Relaxed structures from a DFT study of interstitial Cu in GeO2 (P42/mnm)

They can include metastable forms and reference structures, such as a clean host or a free molecule. Learned potentials proposed many of the starting structures, and made any amorphous part.

A periodic cell (CuGe32O64, charge +1), relaxed in HSE06 with forces of up to 0.11 eV/Å left:
97
Lattice="0 8.8233 -5.7402 8.8233 0 -5.7402 -8.8233 0 -5.7402" pbc="T T T"
O 0.705 7.847 -15.753
O -1.383 7.472 -14.342
Ge -0.034 8.813 -14.339
O 0.851 3.59 -12.926
O -0.864 5.275 -12.922
Ge -2.203 6.607 -12.913
Ge 2.21 6.627 -12.912
O -3.528 7.979 -12.934
O 0.851 7.973 -12.919
O 5.254 7.962 -12.92
O 1.229 1.511 -11.513
O -1.349 3.063 -11.482
O 3.056 3.088 -11.481
Ge -0.015 4.435 -11.494
Ge 4.42 4.428 -11.478
O -3.066 5.763 -11.482
O 1.348 5.775 -11.483
O 5.754 5.758 -11.479
O -5.649 7.327 -11.508
O -1.355 7.478 -11.483
O 3.059 7.476 -11.482
O 7.409 7.461 -11.492
Ge 8.655 8.797 -11.505
O -0.88 0.851 -10.047
Ge -2.222 2.216 -10.049
Ge 2.178 2.372 -10.024
O -3.553 3.551 -10.049
O 0.842 3.621 -10.035
O 5.267 3.555 -10.046
O -5.257 5.208 -10.036
O -0.863 5.276 -10.049
O 3.551 5.266 -10.044
Ge -6.594 6.458 -10.023
Ge -2.194 6.61 -10.049
Ge 2.205 6.624 -10.049
Ge 6.593 6.606 -10.033
O -3.533 7.973 -10.046
O 0.855 7.97 -10.045
O 5.254 7.968 -10.044
O -3.062 1.361 -8.608
O 1.356 1.363 -8.642
O -5.756 3.053 -8.608
O -1.347 3.071 -8.622
O 3.051 3.093 -8.594
O 7.476 3.069 -8.606
Ge -4.395 4.388 -8.597
Ge -0.02 4.44 -8.596
Ge 4.423 4.418 -8.614
Ge 8.809 4.409 -8.614
O -7.464 5.731 -8.592
O -3.068 5.754 -8.622
O 1.341 5.774 -8.607
O 5.754 5.757 -8.605
O -5.772 7.463 -8.641
O -1.353 7.465 -8.608
O 3.055 7.472 -8.607
Ge 0.007 8.819 -8.616
O -0.846 0.865 -7.181
O 3.557 0.853 -7.181
Ge -6.629 2.243 -7.19
Ge -2.181 2.225 -7.192
Ge 2.198 2.199 -7.173
Ge 6.609 2.22 -7.174
O -3.549 3.553 -7.166
O 0.844 3.558 -7.18
O 5.271 3.552 -7.181
O 3.558 5.239 -7.185
O -5.259 5.268 -7.179
O -0.866 5.273 -7.166
Ge -2.234 6.6 -7.192
Ge 2.214 6.585 -7.188
O -5.258 0.851 -7.147
O 0.841 7.976 -7.147
Ge -4.252 0.028 -5.762
O -3.002 1.364 -5.752
Ge 4.422 4.392 -5.753
Ge 0.003 0 -5.739
Ge 4.405 0.003 -5.739
O 5.763 1.347 -5.743
O 1.349 1.35 -5.743
O -1.345 3.068 -5.739
O 3.06 3.051 -5.744
Ge -0.011 4.399 -5.739
O 1.353 5.739 -5.741
Cu -6.634 0.007 -5.039
O -0.846 0.858 -4.304
O 3.553 0.856 -4.305
O -5.124 0.967 -4.28
Ge -2.186 2.22 -4.294
Ge 2.202 2.202 -4.309
O 0.857 3.56 -4.304
O -0.858 5.272 -4.306
Ge -4.382 0.01 -2.86
Ge 4.401 0.008 -2.874
O -3.035 1.355 -2.863
O 1.352 1.355 -2.867
O -0.89 0.847 -1.455

A periodic cell (CuGe32O64, net moment 1 μB), relaxed in HSE06:
97
Lattice="0 8.8233 -5.7402 8.8233 0 -5.7402 -8.8233 0 -5.7402" pbc="T T T"
O 0.707 7.844 -15.746
O -1.381 7.473 -14.342
Ge -0.034 8.816 -14.336
O 0.852 3.587 -12.926
O -0.867 5.276 -12.921
Ge -2.204 6.607 -12.914
Ge 2.211 6.627 -12.91
O -3.523 7.976 -12.939
O 0.852 7.97 -12.916
O 5.259 7.96 -12.917
O 1.227 1.506 -11.519
O -1.347 3.065 -11.483
O 3.061 3.093 -11.485
Ge -0.015 4.434 -11.494
Ge 4.419 4.427 -11.479
O -3.069 5.761 -11.482
O 1.347 5.771 -11.482
O 5.752 5.755 -11.478
O -5.646 7.332 -11.515
O -1.353 7.479 -11.484
O 3.063 7.478 -11.48
O 7.412 7.462 -11.492
Ge 0.002 8.822 -11.478
Ge 8.659 8.803 -11.506
O -0.886 0.856 -10.043
Ge -2.221 2.216 -10.049
Ge 2.183 2.369 -10.024
O -3.55 3.55 -10.05
O 0.842 3.617 -10.036
O 5.268 3.553 -10.045
O -5.257 5.212 -10.036
O -0.866 5.277 -10.049
O 3.55 5.268 -10.044
Ge -6.6 6.461 -10.022
Ge -2.194 6.611 -10.048
Ge 2.207 6.623 -10.05
Ge 6.595 6.606 -10.033
O -3.528 7.969 -10.043
O 0.857 7.966 -10.047
O 5.257 7.968 -10.045
O -3.065 1.361 -8.607
O 1.351 1.36 -8.635
O -5.754 3.057 -8.612
O -1.346 3.074 -8.621
O 3.053 3.098 -8.589
O 7.478 3.072 -8.607
Ge -4.395 4.388 -8.597
Ge -0.02 4.439 -8.597
Ge 4.422 4.418 -8.614
Ge 8.809 4.409 -8.614
O -7.466 5.726 -8.587
O -3.069 5.752 -8.621
O 1.34 5.77 -8.611
O 5.752 5.754 -8.607
O -5.767 7.466 -8.633
O -1.349 7.465 -8.607
O 3.058 7.474 -8.611
Ge 0.007 8.818 -8.618
O -5.261 0.855 -7.153
O -0.851 0.866 -7.176
O 3.555 0.856 -7.177
Ge -6.627 2.242 -7.192
Ge -2.183 2.226 -7.191
Ge 2.197 2.198 -7.171
Ge 6.61 2.22 -7.174
O -3.546 3.552 -7.168
O 0.845 3.555 -7.181
O 5.274 3.55 -7.181
O 3.557 5.242 -7.185
O -5.259 5.271 -7.18
O -0.869 5.275 -7.167
Ge -2.234 6.6 -7.191
Ge 2.212 6.587 -7.191
O 0.844 7.972 -7.155
Ge -4.255 0.022 -5.764
O -3.006 1.363 -5.752
Ge 4.422 4.393 -5.753
Ge 4.405 0.004 -5.738
O 1.345 1.349 -5.741
O 5.761 1.346 -5.744
O -1.344 3.071 -5.738
O 3.06 3.055 -5.743
Ge -0.01 4.399 -5.739
O 1.349 5.734 -5.745
Cu -6.633 0.005 -5.032
O -0.85 0.858 -4.305
O 3.551 0.86 -4.307
O -5.126 0.971 -4.274
Ge -2.188 2.22 -4.295
Ge 2.201 2.203 -4.31
O 0.858 3.559 -4.304
O -0.86 5.274 -4.305
Ge -4.382 0.008 -2.857
Ge 4.401 0.009 -2.877
O -3.038 1.354 -2.863
O 1.349 1.354 -2.872
O -0.894 0.849 -1.46

A periodic cell (CuGe32O64, charge +3, net moment 2 μB), relaxed in DD-RSH-CAM with forces of up to 0.10 eV/Å left:
97
Lattice="0 8.8233 -5.7402 8.8233 0 -5.7402 -8.8233 0 -5.7402" pbc="T T T"
O 0.932 8.083 -15.928
O 1.329 5.778 -14.353
O -1.303 7.462 -14.382
O 0.838 3.635 -12.922
O -0.856 5.277 -12.921
Ge -2.151 6.607 -12.917
Ge 2.209 6.631 -12.91
O -3.496 7.982 -12.933
O 0.874 8 -12.937
O 5.26 7.961 -12.924
O 1.281 1.546 -11.481
O -1.355 3.051 -11.481
O 3.069 3.11 -11.481
Ge -4.367 4.379 -11.481
Ge 4.429 4.449 -11.481
Ge -0.034 4.453 -11.481
O -3.045 5.781 -11.481
O 1.342 5.794 -11.481
O 5.753 5.766 -11.481
O -5.682 7.286 -11.481
O 7.404 7.418 -11.481
O -1.339 7.495 -11.481
O 3.062 7.474 -11.481
Ge 4.404 8.811 -11.481
Ge 8.49 8.793 -11.481
O 5.286 3.573 -10.055
Ge 2.209 6.631 -10.051
O -0.904 0.85 -10.028
Ge -2.25 2.225 -10.044
Ge 2.167 2.4 -10.019
O -3.544 3.556 -10.04
O 0.838 3.635 -10.039
O -5.238 5.197 -10.039
O -0.856 5.277 -10.04
O 3.562 5.268 -10.033
Ge -6.568 6.433 -10.019
Ge -2.151 6.607 -10.044
Ge 6.585 6.584 -10.022
O -3.496 7.982 -10.028
O 0.874 8 -10.025
O 5.26 7.961 -10.037
Ge 0.02 0.039 -8.602
O -3.097 1.371 -8.58
O 1.367 1.391 -8.65
O 5.726 1.371 -8.641
O -5.729 3.054 -8.609
O -1.35 3.062 -8.631
O 3.094 3.054 -8.613
O 7.474 3.062 -8.59
Ge -4.373 4.405 -8.591
Ge -0.028 4.428 -8.591
Ge 4.451 4.405 -8.63
Ge 8.796 4.428 -8.63
O -3.051 5.77 -8.631
O 1.33 5.778 -8.609
O 5.773 5.77 -8.59
O -5.767 7.441 -8.65
O 3.056 7.441 -8.571
O -1.303 7.462 -8.58
Ge -4.42 8.793 -8.602
Ge 4.404 8.793 -8.619
O 3.55 0.832 -7.197
O -0.837 0.871 -7.184
Ge -2.161 2.249 -7.199
Ge 2.214 2.201 -7.17
Ge 6.574 2.225 -7.177
Ge -6.656 2.4 -7.202
O -3.537 3.573 -7.166
O 0.861 3.564 -7.188
O 5.28 3.556 -7.181
O 3.585 5.197 -7.183
O -5.262 5.268 -7.188
O -0.863 5.259 -7.166
Ge 2.256 6.432 -7.202
Ge -2.239 6.584 -7.199
O -5.332 0.75 -7.033
O 0.932 8.083 -7.033
Cu -6.612 0.004 -5.74
Ge -4.067 0.04 -5.74
Ge 0.02 0.021 -5.74
O 5.762 1.338 -5.74
O -2.981 1.415 -5.74
O 1.361 1.359 -5.74
O 3.081 3.039 -5.741
O -1.33 3.067 -5.74
Ge -0.006 4.384 -5.74
O 1.354 5.722 -5.74
O -5.332 0.749 -4.448
O 3.55 0.832 -4.285
O -0.837 0.871 -4.297
Ge -2.161 2.249 -4.282
Ge 2.214 2.201 -4.311
O 0.862 3.564 -4.293
O -0.863 5.259 -4.315
Ge 0.02 0.039 -2.879
O 1.367 1.391 -2.831
O -0.904 0.85 -1.453

A periodic cell (CuGe32O64, charge +2, net moment 1 μB), relaxed in DD-RSH-CAM with forces of up to 0.12 eV/Å left:
97
Lattice="0 8.8233 -5.7402 8.8233 0 -5.7402 -8.8233 0 -5.7402" pbc="T T T"
O 0.836 8.011 -15.851
O -1.343 7.456 -14.361
O 1.332 5.763 -14.341
Ge 4.397 8.82 -14.349
O 0.839 3.627 -12.915
O -0.862 5.275 -12.913
Ge -2.173 6.606 -12.905
Ge 2.208 6.629 -12.908
O -3.509 7.978 -12.915
O 0.864 7.985 -12.924
O 5.245 7.964 -12.922
O 1.285 1.556 -11.474
O -1.362 3.06 -11.474
O 3.07 3.111 -11.474
Ge -4.386 4.378 -11.474
Ge -0.03 4.448 -11.474
Ge 4.423 4.437 -11.474
O -3.055 5.766 -11.474
O 1.345 5.787 -11.474
O 5.742 5.758 -11.474
O -5.701 7.271 -11.474
O 7.375 7.421 -11.474
O -1.343 7.481 -11.474
O 3.055 7.474 -11.474
Ge 4.396 8.818 -11.474
Ge 8.515 8.765 -11.474
O -0.907 0.848 -10.033
Ge -2.244 2.22 -10.043
Ge 2.174 2.371 -10.018
O -3.554 3.551 -10.035
O 0.839 3.627 -10.033
O 5.28 3.566 -10.044
O -5.256 5.199 -10.033
O -0.862 5.276 -10.035
O 3.561 5.268 -10.03
Ge -6.59 6.455 -10.016
Ge -2.172 6.606 -10.043
Ge 2.208 6.629 -10.04
Ge 6.567 6.585 -10.013
O -3.509 7.978 -10.033
O 0.864 7.985 -10.024
O 5.245 7.964 -10.026
Ge 0.01 0.006 -8.609
O -3.073 1.371 -8.587
O 1.361 1.38 -8.641
O 5.75 1.371 -8.621
O -5.749 3.064 -8.607
O -1.349 3.065 -8.625
O 3.074 3.063 -8.601
O 7.475 3.065 -8.583
Ge -4.39 4.402 -8.589
Ge -0.027 4.425 -8.589
Ge 4.434 4.401 -8.619
Ge 8.797 4.425 -8.619
O -3.067 5.762 -8.625
O 1.332 5.762 -8.607
O 5.756 5.761 -8.583
O -5.776 7.447 -8.641
O 3.047 7.447 -8.567
O -1.343 7.456 -8.587
Ge 4.398 8.821 -8.6
O 3.543 0.841 -7.184
O -0.837 0.862 -7.182
Ge -2.16 2.241 -7.196
Ge 2.199 2.197 -7.167
Ge 6.58 2.22 -7.166
Ge -6.65 2.371 -7.191
O -3.543 3.566 -7.164
O 0.846 3.559 -7.179
O 5.269 3.551 -7.173
O 3.568 5.199 -7.175
O -5.262 5.268 -7.179
O -0.873 5.26 -7.164
Ge 2.233 6.455 -7.192
Ge -2.256 6.585 -7.195
O -5.252 0.815 -7.098
O 0.836 8.011 -7.097
Cu -6.62 0.002 -5.734
Ge 0.011 0.009 -5.734
Ge -4.108 0.062 -5.734
O 5.75 1.347 -5.734
O -2.968 1.405 -5.734
O 1.351 1.352 -5.734
O 3.063 3.039 -5.734
O -1.334 3.068 -5.734
Ge -0.016 4.389 -5.734
O 1.338 5.716 -5.734
O -5.253 0.815 -4.371
O 3.543 0.841 -4.284
O -0.837 0.862 -4.285
Ge -2.16 2.241 -4.272
Ge 2.199 2.198 -4.301
O 0.846 3.559 -4.289
O -0.873 5.261 -4.304
Ge 0.01 0.006 -2.859
O 1.361 1.38 -2.827
O -0.908 0.848 -1.435

A periodic cell (CuGe32O64, charge +1), relaxed in DD-RSH-CAM with forces of up to 0.12 eV/Å left:
97
Lattice="0 8.8233 -5.7402 8.8233 0 -5.7402 -8.8233 0 -5.7402" pbc="T T T"
O 0.692 7.869 -15.76
O -1.389 7.465 -14.345
Ge -0.037 8.81 -14.343
O 0.845 3.596 -12.923
O -0.862 5.274 -12.924
Ge -2.202 6.607 -12.912
Ge 2.212 6.628 -12.916
O -3.53 7.979 -12.93
O 0.85 7.975 -12.923
O 5.251 7.965 -12.921
O 1.249 1.522 -11.506
O -1.355 3.066 -11.482
O 3.056 3.092 -11.478
Ge -0.019 4.441 -11.495
Ge 4.419 4.428 -11.478
O -3.061 5.761 -11.481
O 1.351 5.781 -11.485
O 5.752 5.76 -11.48
O -5.665 7.309 -11.505
O -1.355 7.473 -11.484
O 3.056 7.476 -11.484
O 7.398 7.455 -11.49
Ge 0.004 8.822 -11.48
Ge 8.642 8.787 -11.501
Ge -2.224 2.217 -10.051
Ge -2.192 6.61 -10.05
O -0.884 0.851 -10.05
Ge 2.167 2.385 -10.028
O -3.555 3.55 -10.047
O 0.835 3.631 -10.037
O 5.268 3.561 -10.046
O -5.252 5.197 -10.037
O -0.861 5.277 -10.048
O 3.556 5.266 -10.043
Ge -6.585 6.444 -10.027
Ge 2.207 6.625 -10.048
Ge 6.587 6.602 -10.033
O -3.53 7.974 -10.048
O 0.855 7.973 -10.043
O 5.248 7.971 -10.042
O -3.059 1.367 -8.607
O 1.362 1.37 -8.647
O -5.76 3.049 -8.606
O -1.351 3.069 -8.622
O 3.05 3.09 -8.598
O 7.476 3.067 -8.604
Ge -4.395 4.384 -8.595
Ge -0.022 4.443 -8.595
Ge 4.422 4.419 -8.615
Ge 8.809 4.407 -8.615
O -7.466 5.736 -8.596
O -3.064 5.756 -8.622
O 1.344 5.778 -8.606
O 5.754 5.759 -8.604
O -5.777 7.456 -8.646
O -1.356 7.459 -8.606
O 3.053 7.47 -8.604
Ge 0.007 8.818 -8.612
O -0.843 0.861 -7.182
O 3.558 0.851 -7.183
Ge -6.633 2.246 -7.185
Ge -2.178 2.226 -7.193
Ge 2.196 2.198 -7.176
Ge 6.608 2.22 -7.172
O -3.551 3.557 -7.166
O 0.838 3.562 -7.182
O 5.269 3.552 -7.183
O 3.563 5.232 -7.183
O -5.254 5.265 -7.181
O -0.865 5.269 -7.166
Ge -2.238 6.599 -7.193
Ge 2.218 6.581 -7.185
O -5.251 0.844 -7.141
O 0.835 7.983 -7.141
Ge -4.237 0.038 -5.76
O -2.991 1.37 -5.751
Ge 4.425 4.386 -5.754
Ge 4.404 0.004 -5.74
O 1.352 1.351 -5.744
O 5.763 1.353 -5.744
O 3.057 3.046 -5.746
O -1.345 3.066 -5.74
Ge -0.011 4.397 -5.737
O 1.353 5.735 -5.739
Cu -6.625 0.004 -5.038
O -0.841 0.855 -4.302
O 3.553 0.853 -4.303
O -5.108 0.952 -4.283
Ge -2.18 2.223 -4.293
Ge 2.201 2.201 -4.308
O 0.851 3.56 -4.303
O -0.861 5.266 -4.306
Ge -4.378 0.014 -2.863
Ge 4.4 0.009 -2.871
O -3.028 1.361 -2.865
O 1.354 1.357 -2.865
O -0.886 0.847 -1.45

A periodic cell (CuGe32O64, net moment 1 μB), relaxed in DD-RSH-CAM with forces of up to 0.18 eV/Å left:
97
Lattice="0 8.8233 -5.7402 8.8233 0 -5.7402 -8.8233 0 -5.7402" pbc="T T T"
O 0.706 7.857 -15.754
O -1.383 7.467 -14.343
Ge -0.034 8.813 -14.34
O 0.846 3.59 -12.925
O -0.864 5.273 -12.921
Ge -2.202 6.606 -12.914
Ge 2.21 6.627 -12.911
O -3.524 7.979 -12.937
O 0.848 7.972 -12.918
O 5.255 7.965 -12.92
O 1.239 1.506 -11.512
O -1.352 3.063 -11.482
O 3.057 3.096 -11.483
Ge -0.015 4.435 -11.493
Ge 4.42 4.429 -11.48
O -3.063 5.763 -11.482
O 1.35 5.775 -11.482
O 5.754 5.759 -11.479
O -5.656 7.328 -11.509
O -1.355 7.475 -11.484
O 3.058 7.475 -11.481
O 7.406 7.46 -11.492
Ge 8.648 8.802 -11.505
O -0.889 0.852 -10.044
Ge -2.224 2.218 -10.048
Ge 2.182 2.377 -10.025
O -3.554 3.552 -10.049
O 0.841 3.623 -10.035
O 5.266 3.558 -10.045
O -5.256 5.206 -10.036
O -0.862 5.274 -10.048
O 3.554 5.267 -10.044
Ge -6.599 6.452 -10.023
Ge -2.192 6.609 -10.048
Ge 2.206 6.624 -10.049
Ge 6.593 6.605 -10.034
O -3.525 7.972 -10.044
O 0.854 7.971 -10.046
O 5.253 7.971 -10.045
O -3.063 1.364 -8.607
O 1.358 1.365 -8.641
O -5.76 3.054 -8.609
O -1.35 3.072 -8.621
O 3.051 3.097 -8.591
O 7.475 3.069 -8.607
Ge -4.396 4.387 -8.596
Ge -0.02 4.44 -8.596
Ge 4.423 4.42 -8.613
Ge 8.808 4.407 -8.614
O -7.465 5.728 -8.59
O -3.066 5.754 -8.621
O 1.344 5.774 -8.608
O 5.756 5.757 -8.606
O -5.773 7.46 -8.639
O -1.352 7.462 -8.607
O 3.056 7.469 -8.609
Ge 0.007 8.819 -8.616
O -0.847 0.861 -7.18
O 3.559 0.853 -7.178
Ge -6.63 2.242 -7.188
Ge -2.182 2.225 -7.192
Ge 2.198 2.198 -7.173
Ge 6.608 2.221 -7.175
O -3.548 3.555 -7.168
O 0.842 3.558 -7.181
O 5.271 3.554 -7.181
O 3.561 5.239 -7.184
O -5.257 5.269 -7.18
O -0.866 5.271 -7.167
Ge -2.235 6.6 -7.192
Ge 2.215 6.586 -7.187
O -5.256 0.848 -7.147
O 0.839 7.979 -7.148
Ge -4.246 0.023 -5.763
O -3 1.365 -5.752
Ge 4.422 4.392 -5.753
Ge 0.003 -0.001 -5.739
Ge 4.404 0.003 -5.739
O 1.35 1.351 -5.742
O 5.763 1.351 -5.744
O -1.347 3.067 -5.739
O 3.058 3.051 -5.743
Ge -0.011 4.397 -5.74
O 1.352 5.731 -5.744
Cu -6.629 0.004 -5.033
O -0.846 0.855 -4.305
O 3.554 0.856 -4.306
O -5.124 0.96 -4.28
Ge -2.187 2.22 -4.295
Ge 2.201 2.202 -4.309
O 0.854 3.56 -4.304
O -0.858 5.269 -4.306
Ge -4.382 0.011 -2.861
Ge 4.401 0.008 -2.875
O -3.035 1.359 -2.864
O 1.352 1.358 -2.869
O -0.893 0.847 -1.458

A periodic cell (CuGe32O64, charge +3, net moment 2 μB), relaxed in HSE06 with forces of up to 0.18 eV/Å left:
97
Lattice="0 8.8233 -5.7402 8.8233 0 -5.7402 -8.8233 0 -5.7402" pbc="T T T"
O 0.92 8.06 -15.917
O 1.321 5.78 -14.353
O -1.299 7.464 -14.384
O 0.841 3.636 -12.922
O -0.859 5.279 -12.923
Ge -2.152 6.61 -12.917
Ge 2.21 6.632 -12.913
O -3.495 7.979 -12.938
O 0.878 7.997 -12.934
O 5.265 7.959 -12.922
O 1.257 1.557 -11.481
O -1.352 3.055 -11.481
O 3.077 3.11 -11.481
Ge -4.364 4.377 -11.481
Ge 4.427 4.449 -11.481
Ge -0.036 4.455 -11.481
O -3.048 5.777 -11.481
O 1.34 5.793 -11.481
O 5.748 5.764 -11.481
O -5.658 7.275 -11.481
O 7.41 7.416 -11.481
O -1.336 7.497 -11.481
O 3.065 7.474 -11.481
Ge 4.403 8.813 -11.481
Ge 8.5 8.796 -11.481
O 5.29 3.571 -10.057
O -0.905 0.854 -10.023
Ge -2.248 2.223 -10.045
Ge 2.169 2.396 -10.021
O -3.541 3.554 -10.038
O 0.84 3.636 -10.039
O -5.241 5.196 -10.039
O -0.859 5.279 -10.038
O 3.556 5.271 -10.033
Ge -6.569 6.436 -10.022
Ge -2.152 6.61 -10.045
Ge 2.21 6.632 -10.048
Ge 6.583 6.582 -10.022
O -3.495 7.979 -10.023
O 0.878 7.997 -10.027
O 5.265 7.959 -10.039
O 1.366 1.385 -8.653
O -5.767 7.448 -8.653
Ge 0.02 0.038 -8.599
O -3.102 1.368 -8.577
O 5.722 1.368 -8.643
O -5.722 3.053 -8.608
O -1.344 3.063 -8.633
O 3.101 3.053 -8.613
O 7.48 3.063 -8.588
Ge -4.373 4.404 -8.589
Ge -0.028 4.428 -8.589
Ge 4.451 4.405 -8.632
Ge 8.796 4.428 -8.632
O -3.057 5.769 -8.633
O 1.322 5.779 -8.608
O 5.767 5.769 -8.588
O 3.057 7.448 -8.568
O -1.299 7.464 -8.578
Ge -4.421 8.794 -8.599
Ge 4.403 8.794 -8.622
O 3.545 0.836 -7.194
O -0.842 0.873 -7.182
Ge 2.214 2.2 -7.173
Ge 6.575 2.223 -7.176
Ge -2.16 2.25 -7.199
Ge -6.654 2.396 -7.2
O -3.533 3.571 -7.164
O 0.867 3.562 -7.189
O 5.282 3.554 -7.183
O 3.583 5.196 -7.182
O -5.268 5.271 -7.189
O -0.867 5.261 -7.165
Ge 2.254 6.436 -7.2
Ge -2.24 6.582 -7.199
O -5.321 0.772 -7.044
O 0.92 8.061 -7.044
Cu -6.612 0.004 -5.74
Ge -4.077 0.036 -5.74
Ge 0.02 0.02 -5.74
O 5.759 1.335 -5.74
O -2.987 1.416 -5.74
O 1.358 1.358 -5.74
O 3.084 3.04 -5.741
O -1.325 3.068 -5.74
Ge -0.004 4.383 -5.74
O 1.346 5.722 -5.741
O -5.32 0.772 -4.437
O 3.545 0.836 -4.287
O -0.842 0.873 -4.299
Ge 2.213 2.2 -4.308
Ge -2.16 2.25 -4.282
O 0.868 3.562 -4.292
O -0.867 5.261 -4.317
Ge 0.02 0.038 -2.882
O 1.366 1.385 -2.828
O -0.905 0.854 -1.458

A periodic cell (CuGe32O64, charge +3), relaxed in DD-RSH-CAM with forces of up to 0.20 eV/Å left:
97
Lattice="0 8.8233 -5.7402 8.8233 0 -5.7402 -8.8233 0 -5.7402" pbc="T T T"
O 0.911 8.055 -15.907
O -1.311 7.461 -14.377
O 1.33 5.769 -14.344
O 0.841 3.615 -12.917
O -0.853 5.269 -12.92
Ge -2.151 6.606 -12.914
Ge 2.21 6.631 -12.909
O -3.502 7.984 -12.931
O 0.872 7.997 -12.933
O 5.26 7.961 -12.924
O 1.303 1.495 -11.481
O -1.356 3.05 -11.481
O 3.064 3.103 -11.481
Ge -4.373 4.385 -11.481
Ge -0.028 4.447 -11.481
Ge 4.431 4.448 -11.481
O -3.045 5.782 -11.48
O 1.346 5.789 -11.48
O 5.753 5.763 -11.481
O -5.705 7.337 -11.481
O 7.399 7.417 -11.481
O -1.338 7.492 -11.481
O 3.062 7.472 -11.481
Ge 4.403 8.813 -11.48
Ge 8.492 8.784 -11.481
O 5.283 3.572 -10.054
Ge 2.21 6.631 -10.053
O -0.899 0.848 -10.03
Ge -2.25 2.226 -10.045
Ge 2.187 2.389 -10.01
O -3.547 3.563 -10.041
O 0.841 3.615 -10.044
O -5.241 5.217 -10.044
O -0.853 5.269 -10.041
O 3.561 5.267 -10.035
Ge -6.587 6.443 -10.009
Ge -2.151 6.606 -10.047
Ge 6.583 6.582 -10.021
O -3.502 7.984 -10.03
O 0.872 7.996 -10.028
O 5.26 7.961 -10.037
Ge 0.018 0.032 -8.601
O -3.09 1.371 -8.584
O 1.373 1.388 -8.649
O 5.733 1.371 -8.637
O -5.73 3.063 -8.617
O -1.348 3.063 -8.633
O 3.092 3.063 -8.604
O 7.476 3.064 -8.589
Ge -4.374 4.412 -8.594
Ge -0.026 4.42 -8.594
Ge 4.449 4.412 -8.627
Ge 8.798 4.42 -8.627
O -3.052 5.77 -8.633
O 1.33 5.768 -8.618
O 5.772 5.77 -8.588
O -5.773 7.445 -8.649
O 3.051 7.445 -8.572
O -1.311 7.461 -8.585
Ge -4.418 8.8 -8.601
Ge 4.405 8.8 -8.621
O 3.552 0.836 -7.193
O -0.836 0.871 -7.184
Ge 2.213 2.201 -7.167
Ge 6.574 2.226 -7.177
Ge -2.16 2.25 -7.201
Ge -6.637 2.389 -7.211
O -3.54 3.572 -7.167
O 0.862 3.565 -7.187
O 5.276 3.563 -7.18
O 3.582 5.217 -7.177
O -5.263 5.267 -7.187
O -0.86 5.26 -7.168
Ge 2.236 6.443 -7.213
Ge -2.241 6.582 -7.2
O -5.311 0.777 -7.054
O 0.909 8.055 -7.055
Cu -6.612 0.005 -5.74
Ge -4.068 0.049 -5.74
Ge 0.02 0.02 -5.74
O 5.762 1.341 -5.741
O -2.975 1.416 -5.74
O 1.361 1.36 -5.741
O 3.078 3.043 -5.74
O -1.33 3.069 -5.74
Ge -0.008 4.385 -5.74
O 1.359 5.73 -5.741
O -5.31 0.777 -4.427
O 3.552 0.836 -4.288
O -0.837 0.871 -4.297
Ge 2.213 2.201 -4.314
Ge -2.159 2.251 -4.279
O 0.862 3.566 -4.294
O -0.86 5.261 -4.314
Ge 0.018 0.032 -2.881
O 1.373 1.388 -2.832
O -0.899 0.848 -1.451
